Simulation summary

[HSEsol] BiInSb2Se6 (space group Cm): calculated smallest direct gap = 1.175 eV, reciprocal of the direction-averaged inverse hole effective mass = 0.690 mₑ
[hybrid DFT (HSE06)] monoclinic Sc2AlNbO7 (space group #8): calculated smallest direct gap = 6.040 eV
[DFT (LDA)] orthorhombic BaZnO2 (100) surface (space group #33), 12.6 Å film: calculated smallest direct gap = 1.799 eV
[hybrid DFT (HSE06)] MgSc2SnO6, (10-10)-oriented film, about 9 Å thick (on the ordered crystal's own axes), with In for the outermost Sc: calculated smallest direct gap = 2.257 eV
[HISS] monoclinic Cu2HfS3 (space group #11): calculated smallest direct gap = 1.845 eV
[r2SCAN+D4] hexagonal NaO (11-20) surface (space group #194), 5.5 Å film: calculated smallest direct gap = 2.225 eV
[hybrid DFT (HSE06)] monoclinic OsBiSe (010) surface (space group #14), 12.8 Å film: calculated smallest direct gap = 0.792 eV
[r2SCAN+D3(BJ)] monoclinic Sr2Nb2O7 (110) surface (space group #12), 11.2 Å film: calculated smallest direct gap = 4.517 eV; vs experiment: bulk Sr2Nb2O7 ((110) layered perovskite, Cmc21): band gap 4.1 eV
[hybrid DFT (HSE06)] monoclinic Hg3S2Se (space group #9): calculated smallest direct gap = 0.181 eV
[HISS+SOC] orthorhombic KBa2BiO5 (space group #71): calculated smallest direct gap = 3.841 eV
[hybrid DFT (HSE06)] tetragonal PbCdZn2Se4 (100) surface (space group #82), 12.2 Å film (remark: doubtful: the cells may differ in a second way, such as a distortion that only some of them made, so their differences needn't come from the stated change): calculated smallest direct gap = 1.638 eV
[HISS] orthorhombic ordered Ge0.25Si0.75 (100) surface (space group #59), 5.8 Å film, hydrogen-capped: calculated smallest direct gap = 2.481 eV
[DFT-PBEsol] BaCaAsF, (101)-oriented film, about 8 Å thick (on the ordered crystal's own axes), with Cd for the outermost Ca: calculated smallest direct gap = 1.337 eV
[PBEsol+SOC] tetragonal Li4UO5 (110) surface (space group #87), 4.7 Å film: calculated smallest direct gap = 1.886 eV
[GW (G0W0@r2SCAN)] trigonal Cs2CaCdI6 (space group #164): calculated smallest direct gap = 4.420 eV
[HISS] Sn2SSe3 (space group Cm), sheet, 1 layer: calculated smallest direct gap = 1.959 eV
[HSE12] hexagonal CsBr (10-10) surface (space group #194), 12.9 Å film: calculated smallest direct gap = 5.113 eV; vs experiment: bulk CsBr (CsCl type, Pm-3m): band gap 7.3 eV (mostly low-temperature values)
[r2SCAN+D3(BJ)] rhombohedral Li2SeI6 (space group #148), 2D form, 2 layers: calculated smallest direct gap = 1.880 eV
[HISS+SOC] KAl2NbO6 (space group C2/c), (001) surface, 8.5 Å film: calculated smallest direct gap = 5.079 eV
[HISS] Pb5CdS6 (space group C2/m), (010) surface, 12.3 Å film: calculated smallest direct gap = 2.170 eV
[GW (G0W0@r2SCAN)] hexagonal NaSe (space group #194): calculated smallest direct gap = 2.147 eV
[hybrid DFT (HSE06)] Ga2SeTe2 (space group Cc), (010) surface, 7.0 Å film: calculated smallest direct gap = 1.483 eV; vs experiment: bulk Ga2SeTe2 (defect zincblende with ordered vacancy planes, F-43m): band gap 1.22 eV (optical transmission and reflectance)
[evGW0@r2SCAN] WSTe (space group R3m), sheet, 2 layers: calculated smallest direct gap = 2.369 eV
[hybrid DFT (HSE06)] CsLiPbSe2, (001) film, about 10 Å thick (on the ordered crystal's own axes), with Rb for the outermost Cs: calculated smallest direct gap = 2.283 eV